DFT results

compound, symmetry, case, functional, remark, result, observed
BGO (Bi4Ge3O12), -, "ruthenium dopant on a bismuth site (RuBi), sublattice concentration 1/8", MS-PBEl, -, computed widest gap near the Fermi level 1.089 eV; computed gap between filled and empty levels 1.089 eV, "undoped Bi4Ge3O12 (eulytite, I-43d): band gap 4.1 eV (298 K, approximate)"
ZnMn2SnO6, R3, -, HSE06, doubtful, computed widest gap near the Fermi level 1.181 eV, -
orthorhombic MgSiN2, -, "yttrium dopant on a magnesium site (YMg), sublattice concentration 1/8", HSE06, -, computed widest gap near the Fermi level 4.353 eV; computed gap between filled and empty levels 0.377 eV; net spin moment of the cell 1 μB, "undoped MgSiN2 (wurtzite-type superstructure, orthorhombic, Pna21): band gap 5.6 eV (powder, X-ray absorption and emission spectroscopy)"
chalcopyrite AgAlS2, -, "ruthenium dopant on an aluminum site (RuAl), sublattice concentration 1/10", HSE06, -, computed widest gap near the Fermi level 1.170 eV; computed gap between filled and empty levels 1.170 eV; net spin moment of the cell 1 μB; largest spin moment on one atom 0.639 μB, "undoped AgAlS2 (I-42d): band gap 3.19 eV (single crystal, 300 K, thermoreflectance)"
ordered Cd0.125Zn0.875S, Pm, "arsenic dopant on a sulfur site (AsS) (site 6 of 8), sublattice concentration 1/16", r²SCAN+rVV10, -, computed widest gap near the Fermi level 1.568 eV; computed gap between filled and empty levels 0.000 eV, -
ordered WS1.5Se0.5, P1, -, DD-r²SCANH, -, computed widest gap near the Fermi level 1.506 eV; computed gap between filled and empty levels 1.506 eV, -
CdZn3S3Te, Cm, -, MS0, -, computed widest gap near the Fermi level 0.642 eV; computed gap between filled and empty levels 0.642 eV, -
TeOSe, P21/m, "neutral missing tellurium atom (VTe), cell size N_atoms = 24", r²SCAN+D3(BJ), -, computed widest gap near the Fermi level 0.913 eV; computed gap between filled and empty levels 0.913 eV, -
Pb4SSeTe2, P2/m, "neutral Se-on-S antisite, 32-atom cell", HSE06, -, computed widest gap near the Fermi level 0.995 eV; computed gap between filled and empty levels 0.995 eV, -
CsMg4P2As, P4/mmm, "germanium dopant on an arsenic site (GeAs), sublattice concentration 1/4", B1WC, -, computed widest gap near the Fermi level 1.263 eV; computed gap between filled and empty levels 0.000 eV; net spin moment of the cell 1 μB; largest spin moment on one atom 0.199 μB, -
Sr3Sn2O7, Cmcm, -, HSE06, -, computed widest gap near the Fermi level 4.138 eV; computed gap between filled and empty levels 4.138 eV, -
SrYAgSe3, P21/m, "neutral Sr vacancy, 24-atom cell", HSE06, -, computed widest gap near the Fermi level 1.672 eV; computed gap between filled and empty levels 0.000 eV, -
ordered Ga0.875Al0.125P, Pm, "neutral missing gallium atom (VGa) (site 3 of 5), cell size N_atoms = 32", PBEsol+D3(BJ), "doubtful: the moment doesn't fit the electron count, so bands are partly filled on this k-mesh", computed widest gap near the Fermi level 1.106 eV; computed gap between filled and empty levels 0.000 eV, -
TiMnO4, I-4m2, "vanadium dopant on a manganese site, sublattice concentration 1/5", AM05, -, computed widest gap near the Fermi level 0.325 eV; computed gap between filled and empty levels 0.000 eV, -
TiS2I2, -, "chlorine dopant on a sulfur site (ClS) (site 1 of 2) in a sheet, sublattice concentration 1/12", optPBE-vdW, doubtful, computed widest gap near the Fermi level 0.450 eV, -
MgTe, R3m, "P substituting for Te (site 3 of 3), 1 in 12", HSE06, "doubtful: a hybrid seldom loses a moment, so this one has probably kept a false state from its start", computed widest gap near the Fermi level 3.135 eV; computed gap between filled and empty levels 0.000 eV; net spin moment of the cell 0.000 μB; largest spin moment on one atom 0.000 μB, undoped MgTe (F-43m): band gap 3.67 eV (2 K)
ScGa3Al3N7, R3m, "zinc dopant on a gallium site (ZnGa) (site 2 of 3), with 16.7% zinc", HSE06, "doubtful: the moment doesn't fit the electron count, so bands are partly filled on this k-mesh", computed widest gap near the Fermi level 1.254 eV; computed gap between filled and empty levels 0.000 eV; net spin moment of the cell 0.750 μB; largest spin moment on one atom 0.480 μB, -
AgZn2InS4, I-42m, "mercury dopant on a zinc site (HgZn), sublattice concentration 1/10", r2SCAN, -, computed widest gap near the Fermi level 1.372 eV; computed gap between filled and empty levels 1.372 eV, undoped Ag0.5In0.5ZnS2 (alloy): optical gap 1.95 eV (solid solution of ZnS and AgInS2)
Ga5Al3AsSb7, Pmm2, -, MGGAC, -, computed widest gap near the Fermi level 1.248 eV; computed gap between filled and empty levels 1.248 eV, -
Y2InAlN4, Pm, "neutral missing yttrium atom (VY) (site 1 of 2), cell size N_atoms = 32", r2SCAN, doubtful, computed widest gap near the Fermi level 0.414 eV, -
Rb2AgPS4, P-1, -, vdW-DF3-opt2, -, computed widest gap near the Fermi level 2.174 eV; computed gap between filled and empty levels 2.174 eV, "band gap 2.6 eV (298 K, diffuse reflectance)"
YAP (YAlO3), -, "indium dopant on an aluminum site (InAl), with 25% indium", HSE12, -, computed widest gap near the Fermi level 7.239 eV; computed gap between filled and empty levels 7.239 eV, -
Cd7S3Se2Te2, Imm2, "bromine dopant on a tellurium site (BrTe), sublattice concentration 1/4", r2SCAN, -, computed widest gap near the Fermi level 0.576 eV; computed gap between filled and empty levels 0.000 eV, -
In2Ga3P4As, Imm2, -, HSE06, -, computed widest gap near the Fermi level 1.687 eV; computed gap between filled and empty levels 1.687 eV, -
In2Ga2S5Se, C2, "neutral S vacancy (site 1 of 3), 30-atom cell", LDA, -, computed widest gap near the Fermi level 0.440 eV; computed gap between filled and empty levels 0.440 eV, -
thortveitite-type Sc2Ge2O7, -, "arsenic dopant on a germanium site (AsGe), sublattice concentration 1/8", HSE06, -, computed widest gap near the Fermi level 3.336 eV; computed gap between filled and empty levels 1.588 eV; net spin moment of the cell 1 μB; largest spin moment on one atom 0.217 μB, -
orthorhombic MgSiO3 perovskite, -, "tantalum dopant on a magnesium site (TaMg), sublattice concentration 1/8", DD-RSH-CAM, "doubtful: the moment doesn't fit the electron count, so bands are partly filled on this k-mesh", computed widest gap near the Fermi level 6.255 eV; computed gap between filled and empty levels 0.000 eV; net spin moment of the cell 1.25 μB; largest spin moment on one atom 0.941 μB, "undoped MgSiO3 (enstatite, Pbca): band gap 8.8 eV (300 K, normal-incidence specular reflectance)"
K2H4CdCr2O10, P-1, "cesium dopant on a potassium site (CsK), with 25% cesium", HSE06, -, computed widest gap near the Fermi level 4.339 eV; computed gap between filled and empty levels 4.339 eV, -
RbLiPdF6, P312, -, HSE12s, -, computed widest gap near the Fermi level 5.412 eV; computed gap between filled and empty levels 5.412 eV, -
zinc-blende GaN, F-43m, -, DD-r²SCANH, -, computed widest gap near the Fermi level 3.329 eV; computed gap between filled and empty levels 3.329 eV, "band gap 3.23 eV (zincblende, 298 K)"
AsOF, Cc, -, HSE06, -, computed widest gap near the Fermi level 5.522 eV; computed gap between filled and empty levels 5.522 eV, -
rhombohedral perovskite KNbO3, -, "tin dopant on a niobium site (SnNb), sublattice concentration 1/7", HSE06, -, computed widest gap near the Fermi level 3.410 eV; computed gap between filled and empty levels 0.000 eV; net spin moment of the cell 0.999 μB; largest spin moment on one atom 0.095 μB, -